First-principles data

formula, space group, case, functional, result, measured
Li₄AgCuSb₂(11-20), R3m, 11.5 Å thick, PBE0+D3(BJ)-ATM, CBM depth below vacuum 2.86 eV, -
t-hafnium dioxide(100), -, 8.9 Å thick, PBE0@PBE, CBM depth below vacuum 1.01 eV, HfO2 (phase not stated): electron affinity 2.7 eV
In₆AsP₂Sb₃(10-10), P31m, 13.4 Å thick, r²SCAN+D4, ionization potential (IP) 4.90 eV, -
hexagonal cadmium telluride(10-10), -, 4.0 Å thick, HSE06@PBE, CBM depth below vacuum 3.25 eV, "CdTe (zinc blende, F-43m): electron affinity 4.3 eV"
Li₂CoCl₄, Cmmm, "Cu_Co defect, 1 of 4 replaced", DFT (PBE), "cell parameter a 7.335 Å; unit-cell parameter b 10.28 Å; c-axis lattice parameter 3.625 Å; doped-site bond distance d_avg, averaged over the 6 nearest neighbours 2.496 Å; atomic volume change ΔΩ/Ω_0 -0.053 %", -
MgZn₃O₄, P3m1, -, DFT-LDA, calculated width of the largest electronic gap close to E_F 1.112 eV; calculated HOMO-LUMO gap 1.112 eV, "MgZn3O4 (alloy, P63mc): band gap 3.83 eV (film, optical absorption)"
RbNaF₂, R-3m, "neutral Naᵢ defect, vs. pure elements, 28 atoms/cell", SevenNet-0 (machine-learned potential), E_form -0.53 eV, -
BaTiO₃ (barium titanium oxide), Pm, "neutral V_O defect (next to 2 Ti), vs. pure elements, 30 atoms/cell", MACE-MPA-0 (machine-learned potential), E_form 5.12 eV, -